First-principles data

When Ag (space group Im-3m) is calculated with DFT-LDA, the average volume per atom is 16.1 Å^3/atom. As measured, Ag (Fm-3m) has a volume of 17.06 Å³/atom (diffraction).

When Al8 Cu1 Ni1 Ta2 (space group P4/mmm) is calculated with r2SCAN meta-GGA, the near-Fermi-level density of states (DOS, window half-width ≈ 0.4 eV) is 0.445 states/eV per atom.

We ran GFN1-xTB (tight binding) on As2 In7 P5 (space group C2) (C2 order with 48% unlike pairs) and found that its lowest zone-centre optic mode frequency (negative when imaginary) is 49.26 cm⁻¹.

We ran PBE+D3(BJ) on Cl8 Sc1 V1 (space group P2) and found that its average volume per atom is 24.9 Å^3/atom.

When Nb1 Si4 W1 (space group Amm2) (-1.2% biaxial strain in the (010) plane) is calculated with DFT (PBE), the average volume per atom is 14.3 Å^3/atom.

When a two-dimensional (2D) nanosheet of Mo1 Se2 is calculated with WC, the average in-plane Young's modulus of the sheet is 112.5 N/m.

We ran DFT (PBE) on TaWAl6 (space group C2/m) (remark: doubtful: it includes the strain energy of another functional's geometry) and found that its formation energy per atom is -0.20 eV per atom.

We ran DFT (PBE) on Fe2PtPd (space group Pmmm) and found that its magnetic moment per atom is 1.62 μB/atom.

When Mn2 Tl1 V1 (space group Fm-3m) is calculated with MACE-MPA-0 (machine-learned potential), the average volume per atom is 15.3 Å^3/atom.

We ran SevenNet-l3i5 (machine-learned potential) on Bi1 Ga2 La1 O6 (space group P4/mmm) (at 5 GPa) and found that its average volume per atom is 11.6 Å^3/atom.

When fluorite TiO2 (space group Fm-3m) is calculated with PBE+U (remark: doubtful: it includes the strain energy of another functional's geometry), the relative energy vs. the Pnma polymorph is 127.3 meV atom⁻¹.

When Ba1 Gd2 O5 Pt1 (space group P4/mbm) is calculated with PBE+U, the maximum spin magnetic moment on a single atom is 6.840 μ_B.

We ran r2SCAN meta-GGA on Y2RhZn (space group P4/mmm) (remark: doubtful) and found that its near-Fermi-level density of states (DOS, window half-width ≈ 0.2 eV) is 0.655 states/eV per atom and its mean magnitude of the group velocity on the Fermi surface is 4.589 10⁵ m/s.

We ran DFT (PBEsol) on C3 N1 Ti4 (space group R-3m) and found that its formation energy per atom is -1.20 eV per atom.

We ran GFN1-xTB (tight binding) on Al4 N1 P3 (space group P-43m) and found that its incompressibility is 73 GPa.

We ran DFT (PBE) on WO2 (space group P3221) (at 9 GPa) and found that its near-Fermi-level density of states (DOS, window half-width ≈ 0.2 eV) is 0.277 states/eV per atom.